{"compound": "epsilon-Ag3Sn", "space_group": "Pmmn", "system": "+3% biaxial strain in the (010) plane", "method": "PET-MAD-S 1.6 (machine-learned potential)", "atomic volume [Å³/atom]": 19.4, "experiment": "unstrained Ag3Sn (Pmmn): volume 18.49 Å³/atom (diffraction)"}
{"compound": "tantalum(IV) carbide (TaC)", "space_group": "P6₃/mmc", "method": "r²SCAN", "atomic volume [Å³/atom]": 13.0, "experiment": "TaC (Fm-3m): volume 11.04 Å³/atom (diffraction)"}
{"compound": "HfGe₂NbO₈", "space_group": "C222", "method": "GGA-PBE", "atomic volume [Å³/atom]": 12.9}
{"compound": "MgCdZn₂O₄", "space_group": "P3m1", "system": "(0001) biaxial strain, ε = -1.5%", "method": "GGA-PBEsol", "atomic volume [Å³/atom]": 12.7}